First-principles data

Compound  Symmetry  Case  Method  Result  experiment
Hf₂SnS₂Se₄  P3m1, trigonal  -  r2SCAN+D3(BJ)  calculated smallest direct gap 1.665 eV  -
barium silicide BaSi₂  P4₃32, cubic  ε_biax = -2.4% in the (001) plane  DFT-PBEsol  volume 24.0 Å³/atom  unstrained BaSi2 (P-3m1): volume = 25.20 Å³/atom (diffraction)
V-W-Ir-Au compound VWIrAu  Pmmm, orthorhombic  -  DFT-PBEsol  Poisson's ratio (Hill average) 0.282; longitudinal speed of sound in a polycrystal 5.207 km/s; transverse speed of sound in a polycrystal 2.867 km/s; elastic Debye temperature 389.2 K  -
Y2Sc6N  Fm-3m  -  SevenNet-0 (machine-learned potential)  bulk modulus 57 GPa  -